Calculated properties

Task: estimate the HSE06@PBE result for In4GaAlN6 [Cm, #8] (uniaxial [100] strain of -3.6%).
Answer: calculated minimum vertical band gap 1.535 eV

Q: What does DFT-PBE give for Ga5PAs4 [I-4] (+0.75% biaxial strain in the (001) plane)?
A: The cell length a is 9.076 Å, the c-axis lattice parameter is 5.662 Å, the volumetric mass density is 4.837 g/cm3, the average distance from each atom to its closest neighbor is 2.448 Å, the minimum first-shell distance around As is 2.488 Å and the maximum first-shell As–neighbour separation r_max is 2.496 Å.

Task: estimate the DFT-PBE result for Cs2HgO2 [I4/mmm, #139].
Answer: ΔE_f -1.04 eV atom⁻¹

Q: What does revPBE give for ordered Ga0.5Al0.5P [P-4m2, #115] (remark: doubtful)?
A: The electron effective mass is 0.47 m_0.

Task: estimate the DFT-r2SCAN result for anti-CdCl2-type Cs2O [R-3m] (at 2 GPa).
Answer: reciprocal of the direction-averaged inverse hole effective mass 1.639 m_0

Q: What does DFT-PBEsol give for Ti4CN3 [Cmmm, #65]?
A: The cell length a is 5.982 Å, the b is 8.455 Å, the c-axis lattice parameter is 2.985 Å, the volumetric mass density is 5.400 g/cm3 and the average distance from each atom to its closest neighbor is 2.106 Å.

Experiment gives unstrained WSe2 (2H, P63/mmc) a smallest direct gap of 1.71 eV (77 K, A exciton transition energy, exciton binding not added).
Q: What does optB88-vdW give for 2H-tungsten(IV) selenide ((0001) biaxial strain, ε = -1.2%)?
A: The calculated minimum vertical band gap is 1.575 eV.

Task: estimate the PBE+D3(BJ) result for ordered InSe0.5S0.5 [R3m, #160] (uniaxial [0001] strain of +0.75%) (remark: without LO-TO splitting).
Answer: highest optical phonon frequency at Γ 262 cm⁻¹

Task: estimate the DFT-PBE result for RbRu2Ge2 [Fddd, #70] ((100) biaxial strain, ε = +2%).
Answer: maximum first-shell Ru–neighbour separation r_max 2.468 Å and strain component in the direction normal to (100) -2.669 %

Q: What does DFT-PBE give for PtCu3 [Pm-3m]?
A: The DOS within ~0.2 eV of E_F is 0.445 states/eV per atom and the mean magnitude of the group velocity on the Fermi surface is 5.303 10⁵ m/s.

Task: estimate the MACE-MPA-0 (machine-learned potential) result for AgCu2Ga [F-43m, #216] (constrained to the AgCu2Al lattice).
Answer: lowest zone-centre optic mode frequency (negative when imaginary) 116.3 cm⁻¹

Task: estimate the MACE-MPA-0 (machine-learned potential) result for rhodium aluminide [Pm-3m, #221] (constrained to the RhIn lattice).
Answer: bulk elastic modulus 50 GPa

Task: estimate the DFT (LDA) result for BaVSe3 [P63/mmc, #194] (ISPIN = 1).
Answer: DOS within ~0.2 eV of E_F 0.920 states/eV per atom and energy relative to the solution obtained from ferromagnetic initial spins 26.75 meV per V atom

Q: What does B3LYP give for MgLaYO4 [I4mm, #107]?
A: The calculated minimum vertical band gap is 4.732 eV.

Task: estimate the DFT-PBEsol result for TiCu3O4 [P2/m, #10] (at a pressure of 1.5 GPa).
Answer: DOS within ~0.2 eV of E_F 0.208 states/eV per atom, spin polarisation of the electronic states near the Fermi level -38.48 % and largest local magnetic moment (spin contribution) 0.501 μ_B

Task: estimate the PET-OMat-S (machine-learned potential) result for lutetium scandium oxide [R3m, #160] (uniaxial [0001] strain of +3%).
Answer: E_strain 5.975 meV atom⁻¹ and uniaxial stress (+ tensile, − compressive) 4.941 GPa

Q: What does DFT-PBE give for WVO4 [Cmmm] (-1% uniaxial strain along [010])?
A: The magnetization M is 0.35 μB/atom.

Measurements on unstrained AlSb (F-43m) find a highest zone-centre phonon of 319 cm⁻¹ (infrared reststrahlen reflectivity).
Q: What does DFT-r2SCAN give for aluminium antimonide (-3.6% biaxial (001) strain at constant perpendicular cell length) (remark: without LO-TO splitting)?
A: The highest optical phonon frequency at Γ is 346 cm⁻¹.

Experiment gives unstrained MgO (rocksalt, Fm-3m) a highest zone-centre phonon of 396 cm⁻¹ (single crystal, 300 K, infrared spectroscopic ellipsometry).
Q: What does PET-MAD-S 1.6 (machine-learned potential) give for B3 magnesium monoxide (constrained to the ZnO lattice) (remark: without LO-TO splitting)?
A: The highest optical phonon frequency at Γ is 520 cm⁻¹.

Measurements on Si0.5Ge0.5 (diamond-type random alloy, Fd-3m) find a highest zone-centre phonon of 490 cm⁻¹ (film, 300 K, Raman scattering).
Task: estimate the Tersoff (force field) result for ordered Si0.5Ge0.5 [Ama2, #40] (uniaxial [010] strain of +1%) (remark: without LO-TO splitting).
Answer: highest optical phonon frequency at Γ 494 cm⁻¹

Q: What does DFT-PBE give for Pb3HgMgTe5 [R3m, #160] (uniaxial [0001] strain of +2.4%)?
A: The mean strain normal to the load axis is -0.792 %.

When Tl3AsSe3 (R3m) is measured, the volume is 28.50 Å³/atom (diffraction).
Q: What does SCAN give for thallium arsenic selenide [R3m, #160]?
A: The cell volume per atom is 29.9 Å³ per atom.

Task: estimate the DFT-r2SCAN result for LaInSb [I41md, #109] (at a pressure of 1 GPa).
Answer: cell volume per atom 30.6 Å³ per atom

Task: estimate the DFT-PBE result for ordered PtNiGe0.5Si1.5 [P4mm, #99] ((001) biaxial strain, ε = -1%).
Answer: DOS within ~0.2 eV of E_F 0.285 states/eV per atom, E_strain 2.226 meV atom⁻¹ and average in-plane stress (tensile positive) -2.428 GPa

Task: estimate the DFT-PBEsol result for ordered Hg0.5Zn0.5S [P3m1, #156].
Answer: ΔE_f -0.46 eV atom⁻¹

Q: What does GFN1-xTB (tight binding) give for Si8CGe7 [Amm2, #38] (uniaxial [100] strain of +2%)?
A: The E_strain is 2.829 meV atom⁻¹ and the uniaxial stress (+ tensile, − compressive) is 2.084 GPa.

Q: What does GFN1-xTB (tight binding) give for InGaP2 [P3m1] (+1.8% shear strain between [1-100] and [11-20])?
A: The lowest zone-centre optic mode frequency (negative when imaginary) is 54.02 cm⁻¹.

Q: What does SCAN give for ordered CdS0.75Se0.25 [C2/m, #12] ((001) biaxial strain, ε = -1.5%) (remark: doubtful: the gap is so narrow that the bands may be crossed or inverted)?
A: The calculated minimum vertical band gap is 0.292 eV.

Task: estimate the DFT-PBEsol result for MoAg6 [Fm-3m, #225] (uniaxial [111] strain of -1%).
Answer: cell length a 8.043 Å, volumetric mass density 9.488 g/cm3, average distance from each atom to its closest neighbor 2.831 Å, minimum first-shell distance around Ag 2.831 Å, maximum first-shell Ag–neighbour separation r_max 2.857 Å and mean strain normal to the load axis 0.373 %

Task: estimate the DFT-PBE result for Ti3Al5 [Pmmm] (+3% biaxial strain in the (001) plane, other dimensions held).
Answer: DOS within ~0.2 eV of E_F 0.626 states/eV per atom, E_strain 20.90 meV atom⁻¹ and average in-plane stress (tensile positive) 6.720 GPa

Task: estimate the PBE+D3(BJ) result for Mo2Se3Te [P3m1] (+1% uniaxial strain along [11-20]).
Answer: reciprocal of the direction-averaged inverse hole effective mass 1.105 m_0, E_strain 0.955 meV atom⁻¹ and uniaxial stress (+ tensile, − compressive) 1.552 GPa

Q: What does HSE06@PBE give for Mg2PI [R3m, #160]?
A: The calculated minimum vertical band gap is 1.967 eV.